La₆Sn₂ON in Fm3̄m, No. 225; HSE12s; computed energy band gap: 0.00 eV
YPt₂Zn in I4/mmm, No. 139; M06-SX; computed energy band gap: 0.00 eV
AgLaO2 in P63/mmc; r2SCAN; computed energy band gap: 1.72 eV
Cd₇S₂Se₃Te₂ in R3m, No. 160; HSEsol+SOC; computed energy band gap: 0.36 eV
Cu2In in Cmcm, +0.5% biaxial strain in the (001) plane; PBEsol+D3(BJ); computed energy band gap: 0.00 eV
IrCuAl2 in P63mc; HSE12s; computed energy band gap: 0.00 eV
La₂Y₂PSbBi₂ in P2/m, No. 10; BEEF-vdW; computed energy band gap: 0.00 eV
LiYS₂ in P3m1, No. 156; HSE06; computed energy band gap: 3.59 eV
NiAs-type cobalt(II) sulfide in P6₃/mmc, No. 194; HSE03; computed energy band gap: 0.00 eV
orthorhombic zinc silicon nitride, [001]–[100] shear strain: +5.4%; r²SCAN+D3(BJ)-ATM; computed energy band gap: 3.86 eV
TiSn₂Se₆ in C2/m, No. 12, in the HfSn₂Se₆ lattice; HISS; computed energy band gap: 0.76 eV
PbBi₂SnO₆ in R3, No. 146; HSE06; computed energy band gap: 3.41 eV
TiSi₃C₄ in R3m, No. 160; PBEsol; computed energy band gap: 1.13 eV
HfPt in P4/nmm; SOGGA; computed energy band gap: 0.00 eV
BeZn₃S₄ in I4̄2m, No. 121; r²SCAN+rVV10; computed energy band gap: 3.39 eV
LuSbO4 in I41/a; optB86b-vdW; computed energy band gap: 2.10 eV
Ti₂Ge₅C₇ in R3m, No. 160, +2.4% biaxial strain in (0001), no Poisson relaxation; r²SCAN0; computed energy band gap: 2.35 eV
Hf2PtSe3Te3 in Cm, -3% uniaxial strain along [010], other dimensions held; HSE06+D3(BJ); computed energy band gap: 0.55 eV
Ba₃Ta₂O₈ in R3̄m, No. 166; r²SCAN+D3(BJ)-ATM; computed energy band gap: 5.22 eV
YAlN₂ in P3m1, No. 156, +3% strain applied along the [11̄00] axis; HSE06; computed energy band gap: 2.87 eV
quaternary Heusler MnCoNiAl; r²SCAN+rVV10; computed energy band gap: 0.00 eV
BaSr₃Zn₂ in P4mm, No. 99; HISS; computed energy band gap: 0.00 eV
calcium pyrovanadate in P1̄, No. 2, +2% biaxial strain in (001), no Poisson relaxation; HSE06; computed energy band gap: 4.46 eV [experimental value: unstrained Ca2V2O7 (P-1): band gap = 2.67 eV (powder, UV-visible absorption edge)]
Ba₄Cd₄SiGe₃ in I4mm, No. 107; r2SCAN; computed energy band gap: 0.00 eV